double perovskite cesium sodium indium chloride by PBEsol+U+D3(BJ) => volume 28 Å³/atom
CsInTlBi (space group R3m, #160) by LDA => volume 37 Å³/atom
YNi4SnAl2 (space group R-3m) by vdW-DF2 => volume 17 Å³/atom
Y₂TaNbPb₂ (space group P4̄m2, #115) by PET-MAD-S 1.6 (machine-learned potential) => volume 25 Å³/atom
TiMo₄Co (space group C2/m, #12) by PET-OMat-S (machine-learned potential) => volume 15 Å³/atom
BaSn₂ (space group Pnma, #62) by HSE06 => volume 37 Å³/atom [measured: BaSn2 (P-3m1): volume 34.65 Å³/atom (293 K, diffraction)]
FeRuPtAu₅ (space group Pmm2, #25) by SevenNet-0 (machine-learned potential) (remark: doubtful: it relaxed to a cell whose proportions differ from the given one's by over 8%) => volume 17 Å³/atom
lead(IV) sulfide (space group I4/mcm, #140) by LDA => volume 23 Å³/atom
silica (space group P6₃22, #182) by non-SCC DFTB (tight binding) => volume 15 Å³/atom [measured: SiO2 (P3221): volume 12.56 Å³/atom (298 K, diffraction)]
PtAu₂Cu₄ (space group Cmmm, #65) by MS1 => volume 14 Å³/atom
CdHgS2 (space group R3m) by mBEEF => volume 26 Å³/atom
NaC (space group Fm-3m) by r²SCAN => volume 16 Å³/atom [measured: NaC (I41/acd): volume 17.13 Å³/atom (diffraction)]